We ran PBE on Rb₃TaS₄ (I4̄3m, cubic) and found that its volume per atom is 34 Å³ per atom.

When AgCl (Fm-3m) is measured, the volume is 21.33 Å³/atom (diffraction). We ran r2SCAN on TlI-type silver monochloride (Cmcm, orthorhombic) and found that its volume per atom is 20 Å³ per atom.

When CaBiF₆ (P4₂/m, tetragonal) is calculated with PBEsol, the volume per atom is 14 Å³ per atom.

When Hg₃AsS₄Cl (R3m, rhombohedral) is calculated with r²SCAN+rVV10, the volume per atom is 26 Å³ per atom.